First-principles data

When Ge1 In2 O7 Si1 [Cm] is calculated with revPBE (remark: doubtful: it includes the strain energy of another functional's geometry), the E_form is -1.73 eV/atom.

We ran PBE on Sn3Ge3N8 [R3] and found that its cell parameter a is 10.18 angstrom and its lattice parameter c is 6.312 angstrom.

When ordered CdTe0.25Se0.75 [P-43m] is calculated with PBEsol, the calculated electronic band gap is 0.41 eV.

We ran PBE+D3 on a wurtzite AlSb(11-20) slab [P63mc] (6.5 Å film) (remark: doubtful: it includes the strain energy of another functional's geometry) and found that its surface energy per unit area is 0.67 J m⁻².

We ran PBE on orthorhombic tridymite (SiO2) [C2221] and found that its cell parameter a is 5.030 angstrom, its unit cell dimension b is 8.903 angstrom, its lattice parameter c is 8.408 angstrom, its volumetric mass density is 2.120 g cm⁻³, its mean nearest-neighbour distance is 1.631 angstrom and its minimum distance between any two atoms is 1.625 angstrom. Measurements on SiO2 (C2221) find a = 5.034, b = 8.755, c = 8.212 Å (diffraction, on the paper's own axes) and a density of 2.26 g/cm³ (α-tridymite).

We ran r2SCAN on a Cd1 Mg1 S1 Se1(11-20) slab [P3m1] (8.3 Å film) and found that its calculated smallest valence-to-conduction band gap at the same k-point is 2.817 eV.

When the (110) surface of TiTaRuCo [P4mm] (6.5 Å film) is calculated with PET-OMat-S (machine-learned potential), the surface energy per unit area is 2.10 J m⁻².

We ran PBE on the (001) surface of epsilon-FeSi [P213] (8.9 Å film) (remark: doubtful) and found that its mean nearest-neighbour distance is 2.304 angstrom, its z_max − z_min of the slab's atomic positions is 7.440 angstrom and its minimum distance between any two atoms is 2.279 angstrom.

When a (11-20) slab of TiS (titanium sulfide) [P-6m2] (6.4 Å film) is calculated with PW91 (remark: doubtful: it includes the strain energy of another functional's geometry), the surface energy per unit area is 1.68 J m⁻².

We ran PBE on TaNbWP3 (tantalum niobium tungsten phosphide) [Amm2] and found that its density of states within about 0.4 eV of the Fermi energy is 0.337 states/eV per atom.

When an ilmenite-type LiTaO3(0001) slab (14.5 Å film) is calculated with PBEsol (remark: doubtful: it includes the strain energy of another functional's geometry), the surface energy per unit area is 0.36 J m⁻².

We ran revPBE on HfVTi2Si8 [Cm] (remark: doubtful: it includes the strain energy of another functional's geometry) and found that its energy of mixing ΔE_mix (reference states: HfTiSi4 and VTiSi4, both in space group C2/m) is 9.251 meV atom⁻¹.

When substitutional Ca on the Rb site in RbCsPtI6 (rubidium cesium platinum iodide) [F-43m] (1 in 4) is calculated with PBEsol, the relative change in mean atomic volume is -2.003 %.

When ordered Sc0.5Al0.5N [P4/mmm] is calculated with HSE06, the calculated smallest valence-to-conduction band gap at the same k-point is 1.825 eV.

We ran PBEsol on Ag1 Bi1 O1 Te1 [P4/nmm] and found that its mean atomic volume is 20.5 Å³ per atom.

When the Hf-Re-Ir compound Hf2ReIr [Fm-3m] is calculated with PBEsol, the density of states within about 0.4 eV of the Fermi energy is 0.237 states/eV per atom.

When a (110) slab of Mn-Co-Pd compound Mn2CoPd [P4/mmm] (4.1 Å film) is calculated with vdW-DF2, the density of states within about 0.2 eV of the Fermi energy is 1.107 states/eV per atom, the near-EF spin polarization is -20.82 % and the maximum local spin moment is 3.797 μ_B.

We ran PBE on CuNbO3 (copper niobium oxide) [C2/m] and found that its cell parameter a is 5.427 angstrom, its unit cell dimension b is 9.585 angstrom, its lattice parameter c is 6.433 angstrom, its volumetric mass density is 4.338 g cm⁻³, its mean nearest-neighbour distance is 1.889 angstrom and its interaxial angle β in the conventional cell is 110.7 deg.

When a Ba1 F1 N1 Sr1(11-20) slab [R3m] (7.7 Å film) is calculated with HSE06@PBE, the calculated electronic band gap is 1.50 eV.

When a (110)-oriented slab of Co (about 9 Å thick) is calculated with PBE, the density of states within about 0.2 eV of the Fermi energy is 1.107 states/eV per atom, the near-EF spin polarization is -73.25 % and the maximum local spin moment is 1.843 μ_B.

When substitutional As on the Se site (next to 3 Sn) in a sheet of TiSn2Se6 (titanium tin selenide) (1 in 18) is calculated with PBEsol, the work function is 5.72 eV.

We ran PBE on an Al2 N1 P1(11-20) slab [P3m1] (3.5 Å film) and found that its conduction band minimum below the vacuum level is 3.07 eV.

We ran r2SCAN on La3Rh3SnSb2 (lanthanum rhodium tin antimonide) [Amm2] (remark: doubtful: it includes the strain energy of another functional's geometry) and found that its E_form is -1.04 eV/atom.

When a neutral Ba vacancy in Ba2CaWO6 [I4/m] (40-atom cell, from the pure elements) is calculated with PBEsol, the ΔEf is 8.70 eV.